Simulation summary

8H-silicon carbide (under biaxial strain of +1.6% in the (0001) plane) was studied in PBE, where its strain normal to the (0001) plane equals -0.313 %. tetragonal LuSH (space group P4/nmm) was studied in HSE06, where its calculated band gap equals 1.3 eV. Within r2SCAN+D3(BJ), cubic tin(IV) bromide (space group P-43m) is found to have a Poisson's ratio (Hill average) of 0.222. trigonal Ga3InSe3S (space group P3m1) (uniaxial strain ∥ [1-100]: +4.5%) was studied in PET-MAD-S 1.6+D3(BJ) (machine-learned potential), where its lowest optical phonon at the zone centre (negative if imaginary) equals 19.93 cm⁻¹. InSb-IV (space group Cmcm) was studied in PBEsol, where its volume equals 27 Å³ per atom. When InSb (F-43m) is measured, the volume is 33.85 Å³/atom (diffraction). brookite (titanium dioxide) (uniaxial strain ∥ [010]: -1%) was studied in PBE, where its calculated band gap equals 2.3 eV. Experimentally, unstrained TiO2 (brookite, Pbca) has a band gap of 3.0 eV. Within MACE-MPA-0 (machine-learned potential), orthorhombic nickel germanide is found to have a volume of 14 Å³ per atom. Experimentally, it has a volume of 13.40 Å³/atom (diffraction). monoclinic BiSbS3 (space group C2) (under biaxial strain of +1% in the (001) plane) was studied in optB88-vdW, where its hole mass (harmonic mean over directions) equals 0.662 m_e. Within PET-MAD-S 1.6 (machine-learned potential), orthorhombic Cd6SeTe5 (space group Cmmm) is found to have a volume of 27 Å³ per atom. monoclinic WNbGe2Si2 (space group Cm) (under biaxial strain of +2% in the (001) plane) was studied in revPBE, where its density of states within about 0.2 eV of the Fermi level equals 0.268 states/eV per atom. trigonal TiPbAg2O4 (space group P-3m1) (under an applied pressure of 4 GPa) was studied in HSE03, where its net moment equals 0.0 μB per atom. orthorhombic AgAuCu2 (space group Pmm2) (under biaxial strain of -0.5% in the (001) plane) was studied in LDA (VWN), where its density of states within about 0.2 eV of the Fermi level equals 0.279 states/eV per atom. Within PBE, monoclinic B6N5P (space group Cm) (under biaxial strain of +1.2% in the (001) plane) is found to have a mean electron mass of 0.46 electron masses. Within PBE+D3(BJ), orthorhombic VInAs2Cl2 (space group Amm2) is found to have an energy of formation of -0.4 eV per atom. Within MACE-MPA-0+D3(BJ) (machine-learned potential), trigonal magnesium germanium nitride (space group P3m1) (under biaxial strain of -2.25% in the (0001) plane, other dimensions fixed) is found to have an energy relative to the unstrained cell of 12.80 meV/atom and a mean in-plane stress, positive in tension of -7.763 GPa. Within revTPSS, SiSn (space group Fm-3m) (remark: doubtful: it includes the strain energy of another functional's geometry) is found to have an energy relative to the C222 structure of 66.17 meV/atom.